Compound & Space group & System & Functional & Volume [Å³ per atom] & expt. \\
\hline
rock-salt NaBr & Fm-3m & at 0.5 GPa & PBEsol+D3(BJ) & 24.1 & NaBr (Fm-3m) at ambient pressure: volume = 26.64 Å³/atom (diffraction) \\
zinc-blende ZnS & F-43m & +0.8% biaxial strain in the (001) plane & SevenNet-l3i5 (machine-learned potential) & 20.4 & unstrained ZnS (F-43m): volume = 19.09 Å³/atom (diffraction) \\
Ti & Fm-3m & - & GGA-PBEsol & 16.6 & Ti (P63/mmc): volume = 17.64 Å³/atom (diffraction) \\
ordered AlP$_{0.5}$As$_{0.5}$ & #156 & (0001) biaxial strain, ε = +3.6% & PET-MAD-S 1.6 (machine-learned potential) & 23.0 & - \\